Calculated properties

[r2SCAN] tetragonal ordered Ba0.8Sr0.2Au (space group P4/mmm), Cd_Au (site 1 of 3), 10% Cd: length of lattice vector a = 3.962 Å, unit-cell parameter c = 19.97 Å, average distance from the dopant site to its 8 nearest neighbors = 3.525 Å, change in cell volume per atom = 1.481 %
[r2SCAN] orthorhombic SrScAgSSe2 (space group Cmcm): length of lattice vector a = 4.052 Å, b lattice parameter = 13.46 Å, unit-cell parameter c = 10.15 Å
[r2SCAN] hexagonal Pt2Si3 (space group P6_3/mmc), Ni_Si (4-fold site), 1 in 18: length of lattice vector a = 3.856 Å, unit-cell parameter c = 12.28 Å, average distance from the dopant site to its 4 nearest neighbors = 2.388 Å, change in cell volume per atom = -0.564 %
[r2SCAN] WMo2S6, atomically thin sheet: length of lattice vector a = 5.515 Å, separation of the outermost nuclei along the surface normal = 3.108 Å
[r2SCAN] tetragonal Nb6WPd (space group I4/mmm), Mo_Nb (next to 12 Nb, 1 Pd and 1 W), 1 in 24: length of lattice vector a = 4.602 Å, unit-cell parameter c = 13.05 Å, average distance from the dopant site to its 14 nearest neighbors = 2.996 Å, change in cell volume per atom = -0.481 %
[HSE06] thortveitite (scandium disilicate) (space group C2/m), La_Sc, 1 in 6: length of lattice vector a = 6.629 Å, b lattice parameter = 8.626 Å, unit-cell parameter c = 4.671 Å, average distance from the dopant site to its 6 nearest neighbors = 2.448 Å, change in cell volume per atom = 2.928 %
[r2SCAN] monoclinic ordered KTe0.5S1.5 (space group P2_1/c), Se_Te, 1 in 4: length of lattice vector a = 6.395 Å, b lattice parameter = 9.199 Å, unit-cell parameter c = 14.55 Å, average distance from the dopant site to its 3 nearest neighbors = 2.198 Å, change in cell volume per atom = -0.096 %
[r2SCAN] LiCa2NSe (space group C2/m): length of lattice vector a = 6.799 Å, b lattice parameter = 6.799 Å, unit-cell parameter c = 4.008 Å, mass density = 3.228 g/cm^3, mean nearest-neighbour (NN) spacing = 2.389 Å, average distance from Li to its 2 nearest neighbors = 2.004 Å
[r2SCAN] Ba3Ti2O6 (space group I4/mmm), Sn substituting for Ti, 1 in 6: length of lattice vector a = 4.057 Å, unit-cell parameter c = 21.46 Å, average distance from the dopant site to its 5 nearest neighbors = 2.201 Å, change in cell volume per atom = 2.203 %
[r2SCAN] hexagonal Ba3Ga5 (space group P6_3/mmc), Y_Ba (18-fold site), 1 in 12: length of lattice vector a = 5.948 Å, unit-cell parameter c = 14.36 Å, average distance from the dopant site to its 18 nearest neighbors = 3.993 Å, change in cell volume per atom = -0.111 %
[r2SCAN] monoclinic La2PdZn (space group P2_1/m): length of lattice vector a = 6.079 Å, b lattice parameter = 4.710 Å, unit-cell parameter c = 8.030 Å
[r2SCAN] Ba3Y4O9 (space group R3): length of lattice vector a = 6.096 Å, unit-cell parameter c = 25.44 Å; vs measured: a = 6.11, c = 25.187 Å (293 K, X-ray and neutron powder diffraction)
[r2SCAN] tetragonal Sr2Ti2AsSbOF2 (space group I4mm): length of lattice vector a = 4.072 Å, unit-cell parameter c = 20.23 Å, mass density = 5.163 g/cm^3, mean nearest-neighbour (NN) spacing = 2.393 Å, shortest interatomic distance d_min = 2.038 Å
[r2SCAN] MgZn7S5Te3 (space group Cm): length of lattice vector a = 27.27 Å, b lattice parameter = 4.040 Å, unit-cell parameter c = 6.961 Å
[r2SCAN] trigonal diniobium carbide (space group P-3m1), W_Nb, 1 in 18: length of lattice vector a = 3.125 Å, unit-cell parameter c = 4.965 Å, average distance from the dopant site to its 3 nearest neighbors = 2.143 Å, change in cell volume per atom = -0.682 %
[r2SCAN] rhombohedral Zn4In4PO9 (space group R3m), middle pair: length of lattice vector a = 7.066 Å, unit-cell parameter c = 34.60 Å, shortest P···P pair distance d_min = 4.361 Å